{"compound": "cubic BaCaTi2O6", "space_group": "Fm-3m", "system": "+1.5% (111) biaxial strain, out-of-plane dimension fixed", "method": "DFT-r2SCAN", "theoretical direct band gap [eV]": 2.121}
{"compound": "tetragonal GaPO4", "space_group": "I-4", "method": "DFT-r2SCAN", "mass per unit volume [g cm⁻³]": 3.066, "mean nearest-neighbor separation [angstrom]": 1.582, "a [angstrom]": 4.906, "unit-cell parameter c [angstrom]": 7.413, "Ga-site bond length averaged over the 4 nearest neighbours [angstrom]": 1.822, "measured": "GaPO4 (trigonal, P3121): density = 3.567 g/cm³"}
{"compound": "orthorhombic VWSe5", "space_group": "Pmn21", "system": "under an applied pressure of 2.5 GPa", "method": "DFT-PBE", "volume [Å³/atom]": 28.2}
{"compound": "Cu2WS4", "system": "2D slab", "method": "DFT-HSE06", "electron affinity (EA) [eV]": 3.89}
{"compound": "beta-LiAlH4", "method": "DFT-PBEsol", "a [angstrom]": 4.508, "unit-cell parameter c [angstrom]": 9.935, "mass per unit volume [g cm⁻³]": 1.249, "mean nearest-neighbor separation [angstrom]": 1.713, "shortest Li–X distance (X in the first shell) [angstrom]": 2.015, "longest Li bond length in the first coordination shell [angstrom]": 2.114, "measured": "LiAlH4 (P21/c): density = 0.917 g/cm³ (relative density)"}
{"compound": "trigonal Ga4TeSe2S", "space_group": "P3m1", "method": "PBE+D3(BJ)", "volume [Å³/atom]": 25.1}
{"compound": "hcp Pd", "space_group": "P63/mmc", "method": "DFT-r2SCAN", "mass per unit volume [g cm⁻³]": 11.79, "mean nearest-neighbor separation [angstrom]": 2.737, "a [angstrom]": 2.737, "unit-cell parameter c [angstrom]": 4.621, "Pd-site bond length averaged over the 12 nearest neighbours [angstrom]": 2.768, "measured": "Pd (Fm-3m): density = 12.02 g/cm³ (wrought metal)"}
{"compound": "rhombohedral ScInO3", "space_group": "R3c", "method": "DFT-PBEsol", "theoretical energy band gap [eV]": 2.84}
{"compound": "trigonal AuAg2In", "space_group": "P3m1", "method": "DFT-r2SCAN", "density of states within about 0.2 eV of the Fermi energy [states/eV per atom]": 0.209, "average Fermi velocity [10⁵ m/s]": 11.93}
{"compound": "trigonal CoAg2Al", "space_group": "P3m1", "system": "under an applied pressure of 10 GPa", "method": "DFT-PBE", "remark": "doubtful", "total magnetic moment per atom [μB per atom]": 0.22}
{"compound": "trigonal TaReS2Se2", "space_group": "P3m1", "method": "DFT-PBEsol", "density of states within about 0.2 eV of the Fermi energy [states/eV per atom]": 0.778, "maximum spin magnetic moment on a single atom [Bohr magnetons]": 0.010}
{"compound": "rhombohedral Na5Cl4Br", "space_group": "R-3m", "system": "ε_biax = -1.2% in the (0001) plane", "method": "DFT-PBEsol", "a [angstrom]": 3.954, "unit-cell parameter c [angstrom]": 49.54, "mass per unit volume [g cm⁻³]": 2.501, "mean nearest-neighbor separation [angstrom]": 2.807, "shortest Na–X distance (X in the first shell) [angstrom]": 2.797, "longest Na bond length in the first coordination shell [angstrom]": 2.903}
{"compound": "triclinic V4Cr2Co3O18", "space_group": "P-1", "method": "PBE+U", "formation enthalpy [eV per atom]": -1.95}
{"compound": "cubic Ba2VIrO6", "space_group": "Fm-3m", "method": "PBE+U", "formation enthalpy [eV per atom]": -2.43}
{"compound": "Mg2CdZnO4", "space_group": "R3m", "system": "at 4.5 GPa", "method": "PBE0", "theoretical energy band gap [eV]": 3.69}
{"compound": "trigonal ScInAlN3", "space_group": "P-3m1", "system": "ordering with P-3m1 symmetry, 17% of pairs unlike", "method": "DFT-PBEsol", "average electron effective mass [m_0]": 0.52}
{"compound": "hexagonal AlN", "space_group": "P-6m2", "method": "WC", "remark": "doubtful: the gap is so narrow that the bands may be crossed or inverted", "theoretical direct band gap [eV]": 1.494, "measured": "AlN (F-43m): smallest direct gap = 5.93 eV (film, spectroscopic ellipsometry)"}
{"compound": "monoclinic Ni4GeSi", "space_group": "C2/m", "method": "DFT (LDA)", "density of states within about 0.4 eV of the Fermi energy [states/eV per atom]": 0.546}
{"compound": "monoclinic Ir2CoO6", "space_group": "C2/c", "method": "PBE+U", "a [angstrom]": 10.41, "unit-cell parameter b [angstrom]": 9.111, "unit-cell parameter c [angstrom]": 5.265, "lattice angle β of the conventional cell [deg]": 100.6}
{"compound": "Si8C3Ge5", "space_group": "Cm", "system": "-1.2% biaxial strain in the (001) plane", "method": "DFT-PBEsol", "longest C bond length in the first coordination shell [angstrom]": 2.032, "lattice strain Δd/d0 of the (001) planes [%]": 1.660}
{"compound": "Co2InNi", "space_group": "Cmmm", "method": "MACE-MPA-0 (machine-learned potential)", "B0 [GPa]": 161}
{"compound": "trigonal SnMoS2Se2", "space_group": "P3m1", "method": "DFT (LDA)", "remark": "doubtful: it includes the strain energy of another functional's geometry", "formation enthalpy [eV per atom]": -0.41}
{"compound": "Zn5Se4Te", "space_group": "I-4m2", "method": "DFT-HSE06", "theoretical direct band gap [eV]": 2.076}
{"compound": "Heusler TiAlRu2", "space_group": "Fm-3m", "method": "DFT (LDA)", "remark": "without LO-TO splitting", "highest-frequency Γ mode without LO–TO splitting [cm^-1]": 339}
{"compound": "tetragonal W2MnFe", "space_group": "P4/mmm", "method": "DFT-PBE", "total magnetic moment per atom [μB per atom]": 0.56}
{"compound": "monoclinic SiO2", "space_group": "C2", "system": "ε_biax = +2% in the (001) plane", "method": "PET-OMAD-S (machine-learned potential)", "E_strain [meV/atom]": 4.798, "direction-averaged in-plane stress σip (positive for tension) [GPa]": 2.259}
{"compound": "tetragonal Al5P2As3", "space_group": "I-4m2", "method": "DFT-HSE06", "theoretical direct band gap [eV]": 2.288}
{"compound": "tetragonal In2GaSb3", "space_group": "I-4m2", "method": "PET-OMat-S (machine-learned potential)", "minimum optical phonon frequency ω_min at the Γ point (imaginary modes negative) [cm^-1]": 36.05}
{"compound": "Ga4As3P", "space_group": "Cm", "method": "DFT-PBEsol", "a [angstrom]": 14.70, "unit-cell parameter b [angstrom]": 3.953, "unit-cell parameter c [angstrom]": 6.836, "mass per unit volume [g cm⁻³]": 5.048, "mean nearest-neighbor separation [angstrom]": 2.405, "lattice angle β of the conventional cell [deg]": 117.7}
{"compound": "orthorhombic Co5Cu3", "space_group": "Fmm2", "system": "ε_biax = -0.5% in the (010) plane", "method": "DFT-PBEsol", "total magnetic moment per atom [μB per atom]": 1.00}
{"compound": "cubic Fe3AlGe", "space_group": "Pm-3m", "method": "DFT-PBEsol", "remark": "doubtful", "density of states within about 0.2 eV of the Fermi energy [states/eV per atom]": 1.127}
{"compound": "tetragonal MgSnSe2", "space_group": "P4mm", "method": "LDA (VWN)", "remark": "doubtful: the gap is so narrow that the bands may be crossed or inverted", "theoretical direct band gap [eV]": 0.417}